| Formula | Space group | Functional | B_0 [GPa] | measured |
|---|---|---|---|---|
| CsRb5BaSi8O20 | Pm | r²SCAN | 38 | - |
| AlBO3 | C2/m | r²SCAN | 255 | AlBO3 (R-3c): bulk modulus = 207.2 GPa (synchrotron powder XRD in a diamond anvil cell at room temperature) |
| Sr2TiTaO6 | Fm-3m | r²SCAN | 188 | - |
| Ni4Bi3 | Cmcm | r2SCAN+rVV10 | 117 | - |
| SnAsP | Pbam | r2SCAN+rVV10 | 29 | - |
| Sr3V2WO9 | P4/mmm | r²SCAN | 179 | - |
| SiS2F12 | R-3 | r2SCAN+rVV10 | 16 | - |
| Ag2ZnGeTe4 | I-4 | r2SCAN+rVV10 | 49 | - |
| FeSbO4 | I41md | r2SCAN+U | 206 | - |
| Ga5Al3Se12 | R3m | r2SCAN+rVV10 | 39 | - |
| Co3SnGe2 | P-62m | r²SCAN | 160 | - |
| CsMoBr4 | P21/c | r²SCAN | 10 | - |